First-principles data

rev-vdW-DF2 run on Br6 Ru1 Ti1 [#162], under biaxial strain of -0.5% in the (0001) plane finished: volume = 26.8 Å^3/atom
HSE06+D3 run on Br2 O6 Sb4 Sr1 [#139], under biaxial strain of +1.5% in the (001) plane finished: volume = 18.0 Å^3/atom
r2SCAN+SOC run on Pd5 Ti3 [#123], external pressure of 15 GPa finished: volume = 14.3 Å^3/atom
r2SCAN run on La4Os4AlGa [C2] finished: volume = 22.6 Å^3/atom
PBEsol run on C1 Hf6 N2 [#162], under biaxial strain of -1% in the (10-10) plane finished: volume = 15.2 Å^3/atom
SOGGA run on r-TiAl2, external pressure of 15 GPa finished: volume = 14.0 Å^3/atom [expt.: TiAl2 (Cmmm) at ambient pressure: volume 16.09 Å³/atom (diffraction)]
r2SCAN run on C4 Mo1 Zr4 [#87] finished: volume = 13.7 Å^3/atom
SevenNet-l3i5 (machine-learned potential) run on RuSi3O8 [Immm] finished: volume = 8.8 Å^3/atom
PBEsol run on Rh1 Ti2 [#139], +1.5% axial strain in the [001] direction finished: volume = 14.9 Å^3/atom
r2SCAN run on Al5 As2 N3 [#139] finished: volume = 13.0 Å^3/atom
HSE06 run on Mo5 Nb2 [#139] finished: volume = 16.0 Å^3/atom
MACE-MPA-0 (machine-learned potential) run on Ca2 Hf1 O6 Ta1 [#146] finished: volume = 13.0 Å^3/atom
rVV10 run on C2H6Cd [#14] finished: volume = 10.4 Å^3/atom [expt.: volume 11.16 Å³/atom (150 K, diffraction)]
PBEsol run on alpha-manganese sulfate finished: volume = 12.0 Å^3/atom [expt.: volume 12.09 Å³/atom (diffraction)]
PBEsol run on Al5 Co1 Ni4 [#156], under biaxial strain of -2.4% in the (0001) plane finished: volume = 12.1 Å^3/atom
HSE06 run on θ-tantalum nitride [#187], under biaxial strain of -1.2% in the (10-10) plane finished: volume = 10.5 Å^3/atom [expt.: unstrained TaN (P-6m2): volume 10.78 Å³/atom (diffraction)]
r2SCAN run on LaY4 [I4/m] finished: volume = 34.1 Å^3/atom
PET-OMat-S+D3(BJ) (machine-learned potential) run on CO2 [Pa-3] finished: volume = 15.3 Å^3/atom [expt.: volume 14.82 Å³/atom (150 K, diffraction)]
r2SCAN-L run on Cu3Au-type Pt3Sn finished: volume = 16.7 Å^3/atom [expt.: volume 16.00 Å³/atom (diffraction)]
PBEsol run on V4InAlC2 [P-6m2] finished: volume = 12.4 Å^3/atom
r2SCAN run on ZrNiGe [Pnma], +3% uniaxial strain along [100] finished: volume = 15.8 Å^3/atom
HSEsol+SOC run on Al1 Cu1 Pt1 Sc1 [#216] finished: volume = 15.1 Å^3/atom
PBEsol run on Al4 Ni1 Pt2 Rh1 [#44] finished: volume = 13.4 Å^3/atom
MACE-MPA-0 (machine-learned potential) run on Ag1 In2 Li1 Se4 [#82] finished: volume = 28.0 Å^3/atom